Computed values

With r2SCAN, we obtain for tetragonal Bi2TiAlO6 (space group P4/mmm) (under 3 GPa pressure) a cell volume per atom of 11.3 Å³ per atom.
Calculations on HfZr (space group P-3m1) with PET-OMAD-S (machine-learned potential) yield a cell volume per atom of 22.1 Å³ per atom.
With PET-OMAD-S (machine-learned potential), we obtain for tetragonal SrPd2P2 (space group I4/mmm) a cell volume per atom of 17.2 Å³ per atom. Experiment gives it a volume of 17.48 Å³/atom (diffraction).
Calculations on beta-diplatinum silicide (biaxially strained by -4.5% in the (0001) plane) with MACE-MPA-0 (machine-learned potential) yield a cell volume per atom of 14.7 Å³ per atom. In experiments on unstrained Pt2Si (I4/mmm), the volume is 15.49 Å³/atom (diffraction).
Calculations on HfZr2CN2 (space group C2/m) (+1% biaxial strain in the (001) plane) with PET-OMat-S (machine-learned potential) yield a cell volume per atom of 12.5 Å³ per atom.
Calculations on B2 lithium auride with SevenNet-l3i5 (machine-learned potential) yield a cell volume per atom of 15.4 Å³ per atom.
Calculations on cubic tin telluride (biaxially strained by -1% in the (001) plane) with WC yield a cell volume per atom of 31.2 Å³ per atom. Experimentally, unstrained SnTe (Fm-3m) has a volume of 31.11 Å³/atom (diffraction).
Calculations on corundum-type Mg4Ta2O9 with PBEsol yield a cell volume per atom of 10.8 Å³ per atom. As measured, Mg4Ta2O9 (P-3c1) has a volume of 10.82 Å³/atom (diffraction).